monoclinic Mn2TeO4 (#14) by PBE+U -> maximum atom-resolved spin moment 4.610 μ_B
A-type Nd2O3 by DFT (PBE) -> maximum atom-resolved spin moment 2.987 μ_B; vs experiment: ordered moment 1.87 μB (for Nd, give or take 0.1, at 0.28 K, by neutron diffraction, on a polycrystal)
Fe3GaO6 (R3), +1% biaxial strain in the (0001) plane by DFT (PBEsol) -> maximum atom-resolved spin moment 4.002 μ_B
triclinic Na4Cr6TlO12 (#2) by DFT (r2SCAN) -> maximum atom-resolved spin moment 2.900 μ_B
cubic Co20Ga3C6 (#225) by DFT (PBE) -> maximum atom-resolved spin moment 1.160 μ_B
olivine-type LiCoPO4 by hybrid DFT (HSE06) -> maximum atom-resolved spin moment 2.743 μ_B; vs experiment: ordered moment 3.35 μB (olivine, for Co)
rhombohedral MnB2SnO6 (#148) by PBE+U -> maximum atom-resolved spin moment 4.660 μ_B
hexagonal CsVBr3 (#194), -1.5% biaxial strain parallel to (0001) by DFT (PBEsol) -> maximum atom-resolved spin moment 2.481 μ_B, total energy per atom referenced to zero strain 1.879 meV atom⁻¹, average in-plane stress (tensile positive) -0.612 GPa; vs experiment: unstrained CsVBr3 (P63/mmc): ordered moment 1.87 μB (for V, at a low temperature, by neutron scattering)
orthorhombic Sc5Cr2B2C5 (#65) by DFT (PBE) -> maximum atom-resolved spin moment 0.000 μ_B
Sr3CdCrO6 (R-3c) by DFT (r2SCAN) -> maximum atom-resolved spin moment 2.130 μ_B
monoclinic NiFeF5 (#15) by DFT (r2SCAN) -> maximum atom-resolved spin moment 4.270 μ_B
cubic GdLaNi4 (#216), in the GdLaPt4 lattice by DFT (PBEsol) -> maximum atom-resolved spin moment 6.796 μ_B